* tetragonal MnO4Ru (space group I41md, #109): r²SCAN+U K_0 238 GPa
* tetragonal Mn13N24Si11 (space group P-4, #81): DFT-r2SCAN K_0 189 GPa
* hexagonal C3Fe2GaTi2 (space group P63/mmc, #194): DFT-PBEsol heat of formation -0.54 eV per atom
* monoclinic Na2Ni2O12S3 (space group C2/c, #15): r²SCAN+U largest altermagnetic band splitting 0.12 eV, average altermagnetic spin splitting 0.016 eV, energy by which the lowest altermagnetic ordering is favored over its best non-AM competitor 0.0 meV per magnetic atom
* tetragonal As5Cu2KLiMn5 (space group P4/nmm, #129): DFT-r2SCAN heat of formation -0.46 eV per atom
* trigonal Al2MnTe4 (space group P-3m1, #164): r²SCAN+rVV10 modulus of rigidity (G) 16 GPa, E 41 GPa
* tetragonal PbTe3Tl4 (space group I4/mcm, #140): r²SCAN+rVV10 calculated E_g (direct) 0.36 eV [lab value: band gap = 0.19 eV (tetragonal, single crystal, ellipsometry / UV-vis diffuse reflectance)]
* Sc4In2O9 (space group P-3c1): DFT-HSE06 calculated E_g (direct) 5.43 eV
* CuNiF7 (space group P-1): DFT-r2SCAN density 3.64 g/cm³, cohesive energy E_c 3.19 eV per atom
* Y2CoTi2N5 (space group C2/m): DFT-r2SCAN heat of formation -1.43 eV per atom
* triclinic AlGe3MoN5 (space group P1, #1): DFT-r2SCAN heat of formation -0.52 eV per atom
* VMo2O6 (space group P42/mnm): r²SCAN+U heat of formation -2.18 eV per atom